At the PBEsol level, In2Hf2O7 in No. 227 (pressure: 6 GPa) (remark: doubtful: the gap is so narrow that the bands may be inverted) shows an orientationally averaged effective hole mass (harmonic average) of 1.237 m₀.
At the r²SCAN level, w-BN (uniaxial strain ∥ [1-100]: +1%) shows a calculated lowest direct bandgap of 8.905 eV. When BN (hexagonal (layered), P63/mmc) is measured, the smallest direct gap is 6.42 eV (film, 300 K, photocurrent excitation spectroscopy).
At the r²SCAN level, stannite Cu2HgGeS4 in I-42m (+2.25% uniaxial strain along [110], other dimensions held) shows a strain energy of 3.627 meV per atom and a uniaxial stress (tension positive) of 2.790 GPa.
At the PBEsol level, monoclinic WO3 in P21/c (-1.6% biaxial strain in the (001) plane) shows a V/N of 13.4 A^3/atom. In the lab, unstrained WO3 (P21/c) shows a volume of 13.22 Å³/atom (diffraction).
At the PW91 level, Mo3Te in No. 225 (remark: doubtful) shows a mean carrier speed at the Fermi energy of 2.548 10⁵ m/s.
At the EAM (force field) level, CoCu3 in No. 123 shows a V/N of 11.7 A^3/atom.
According to PW91, MgZnO2 in No. 156 (pressure: 8 GPa) has a calculated lowest direct bandgap of 2.005 eV. Measurements on MgZnO2 (alloy, P63mc) find a band gap of 4.5 eV (film).
At the PET-OMAD-S (machine-learned potential) level, spinel ZnCo2S4 ((110)-plane biaxial strain: -1.2%) shows a V/N of 15.0 A^3/atom.
At the PBEsol level, NbVGa6 in C2/m shows a V/N of 15.0 A^3/atom.
According to PBEsol, YScSi2O7 in C2 (+1% uniaxial strain along [100]) has a longest Sc–neighbour distance in the first coordination sphere of 2.137 Å and a mean strain normal to the load axis of -0.351 %.
At the PBEsol level, ScGaO3 in No. 194 ((11-20)-plane biaxial strain: -2.4%) shows a V/N of 10.7 A^3/atom.
According to HSE06@PBE, c-BAs has a calculated lowest direct bandgap of 4.062 eV. Measurements on it find a smallest direct gap of 4.12 eV (298 K, ellipsometry).